Computed values

In the lab, Al (Fm-3m) at ambient pressure shows a volume of 16.41 Å³/atom (diffraction). According to r2SCAN, body-centered cubic aluminum (under an applied pressure of 5 GPa) has a mean atomic volume of 15.3 A^3/atom.
At the HSE06 level, LiZn2GaS4 [I-42m] (-0.8% biaxial strain in the (100) plane) shows a mean atomic volume of 19.8 A^3/atom.
According to LDA, Sc₅Co₄In [P4/mmm, no. 123] (remark: doubtful) has a mean atomic volume of 15.4 A^3/atom.
As measured, NbO2 (I41/a) has a volume of 11.68 Å³/atom (diffraction). According to r2SCAN+SOC, distorted-rutile niobium dioxide [I4₁/a, no. 88] has a mean atomic volume of 11.8 A^3/atom.
In the lab, unstrained Ti9O17 (P-1) shows a volume of 10.53 Å³/atom (diffraction). At the PET-OMat-S (machine-learned potential) level, Magnéli phase Ti₉O₁₇ ((010) biaxial strain, ε = +2%) shows a mean atomic volume of 11.1 A^3/atom.
According to HSEsol, Ti₂WAl₂ [C2/m, no. 12] (under an applied pressure of 15 GPa) has a mean atomic volume of 14.3 A^3/atom.
At the r2SCAN level, SnPb₅Se₅Te [P2/m, no. 10] (under an applied pressure of 3 GPa) shows a mean atomic volume of 28.4 A^3/atom.
At the PBEsol level, Nb₂Mo₅ [I4/mmm, no. 139] (uniaxial [110] strain of +0.8%) shows a mean atomic volume of 15.9 A^3/atom.
At the TM level, PtVGeSi [P4mm] shows a mean atomic volume of 14.2 A^3/atom.
At the PBEsol level, Ba₂Cu₂BiAs [P6̄m2, no. 187] (P6̄m2 chemical order, 0% hetero-pairs) shows a mean atomic volume of 27.2 A^3/atom.
According to HSE06, Ti₃VMoN₅ [R3m, no. 160] has a mean atomic volume of 9.2 A^3/atom.
At the r2SCAN-L level, CdScPdNi [F4̄3m, no. 216] shows a mean atomic volume of 16.5 A^3/atom.
According to PET-OMAD-S (machine-learned potential), Ca₂AgAuAs₂ [P6̄m2, no. 187] has a mean atomic volume of 21.7 A^3/atom.
At the r2SCAN level, Cu₂ZnGeS₄ (copper zinc germanium sulfide) [Ama2, no. 40] shows a mean atomic volume of 18.9 A^3/atom.
At the LDA level, TlAlPo₂ [I4/mcm, no. 140] ((001) biaxial strain, ε = +4.5%) shows a mean atomic volume of 32.6 A^3/atom.
According to PET-OMat-S (machine-learned potential), HfMnCoSn [F4̄3m, no. 216] has a mean atomic volume of 15.2 A^3/atom.
According to LDA, MoReTe4 [P-6m2] (at 6 GPa) has a mean atomic volume of 21.3 A^3/atom.
At the PBEsol level, Ca₃Zn₂As₄ [C2/m, no. 12] shows a mean atomic volume of 21.5 A^3/atom.
In the lab, unstrained BaZnO2 (P3121) shows a volume of 17.00 Å³/atom (diffraction). At the rigid-ion Morse (force field) level, BaZnO₂ (barium zincate) [P3₁21, no. 152] ((101̄0) biaxial strain, ε = -1.6%) shows a mean atomic volume of 16.8 A^3/atom.
Experimentally, S (Fddd) at ambient pressure has a volume of 25.52 Å³/atom (diffraction). According to r2SCAN+D3(BJ), S (sulfur) [Cmcm, no. 63] (under an applied pressure of 6 GPa) has a mean atomic volume of 19.5 A^3/atom.
At the PBEsol level, Lu2WMo [P4mm] (-2% biaxial strain in the (100) plane) shows a mean atomic volume of 20.1 A^3/atom.
According to EAM (force field), NiAu₂ [Cmmm, no. 65] (Amm2 atomic arrangement) (remark: doubtful: it relaxed to a cell whose proportions differ from the given one's by over 8%) has a mean atomic volume of 15.1 A^3/atom.
According to MACE-MPA-0 (machine-learned potential), Al₄BN₄Sb [R3m, no. 160] has a mean atomic volume of 12.2 A^3/atom.
At the SevenNet-l3i5 (machine-learned potential) level, Ce₂CuRuSi₂ [P4̄m2, no. 115] ((001) biaxial strain, ε = -0.75%) shows a mean atomic volume of 19.1 A^3/atom.